Calculated properties

HfSiC2 [P63mc] was studied in GGA-PBEsol (remark: doubtful), where its mean electronic dielectric constant ε_∞ equals 12.72 and its long-wavelength index of refraction (isotropic average) equals 3.566. orthorhombic NaIn₂I₃ (sodium indium iodide) [Immm, No. 71] (-4.5% biaxial strain in the (010) plane, other dimensions held) was studied in r²SCAN, where its mean electronic dielectric constant ε_∞ equals 6.137 and its long-wavelength index of refraction (isotropic average) equals 2.477. Within r²SCAN, Mg2Ag4Si2SeS7 [Pm] is found to have a mean electronic dielectric constant ε_∞ of 5.343 and a long-wavelength index of refraction (isotropic average) of 2.312. monoclinic Na₂Tl₂Se₅S [Cm, No. 8] was studied in r²SCAN (remark: doubtful: it relaxed to a cell whose proportions differ from the given one's by over 8%), where its mean electronic dielectric constant ε_∞ equals 7.887 and its long-wavelength index of refraction (isotropic average) equals 2.808. orthorhombic strontium orthosilicate [Fddd, No. 70] was studied in r²SCAN+D3(BJ)-ATM, where its mean electronic dielectric constant ε_∞ equals 2.914 and its long-wavelength index of refraction (isotropic average) equals 1.707. In the lab, Sr2SiO4 (P21/c) shows a refractive index of 1.722 (at 656 nm, least principal value, dispersion immersion method). Within GGA-PBEsol, monoclinic NaAgF₂ (sodium silver fluoride) [C2/m, No. 12] is found to have a mean electronic dielectric constant ε_∞ of 3.258 and a long-wavelength index of refraction (isotropic average) of 1.805. Within r²SCAN+D4, monoclinic GaAlN₂ (gallium aluminum nitride) [Cm, No. 8] (+0.75% uniaxial strain along [100]) is found to have a mean electronic dielectric constant ε_∞ of 4.772 and a long-wavelength index of refraction (isotropic average) of 2.184. When Al0.5Ga0.5N (alloy, P63mc) is measured, the electronic permittivity is 4.4 (film, in the basal plane, infrared ellipsometry). Within GGA-PBEsol, YInSe3 [Pnma] (remark: doubtful) is found to have a mean electronic dielectric constant ε_∞ of 11.43 and a long-wavelength index of refraction (isotropic average) of 3.381. Within r²SCAN+D3(BJ)-ATM, tetragonal ZnInAlS₄ (zinc indium aluminum sulfide) [I4̄, No. 82] (-1.5% biaxial strain in the (100) plane) is found to have a mean electronic dielectric constant ε_∞ of 5.148 and a long-wavelength index of refraction (isotropic average) of 2.269. tetragonal Na₂AgCl₃ (sodium silver chloride) [I4/mmm, No. 139] was studied in r²SCAN+D3(BJ)-ATM, where its mean electronic dielectric constant ε_∞ equals 3.045, its long-wavelength index of refraction (isotropic average) equals 1.745 and its extraordinary minus ordinary refractive index equals -0.043. orthorhombic SrSnS₃ (strontium tin sulfide) [Pnma, No. 62] was studied in r²SCAN (remark: doubtful), where its mean electronic dielectric constant ε_∞ equals 8.389 and its long-wavelength index of refraction (isotropic average) equals 2.897. Within GGA-PBEsol, Ag2ZnGeS4 [Pc] (remark: doubtful) is found to have a mean electronic dielectric constant ε_∞ of 7.718 and a long-wavelength index of refraction (isotropic average) of 2.778.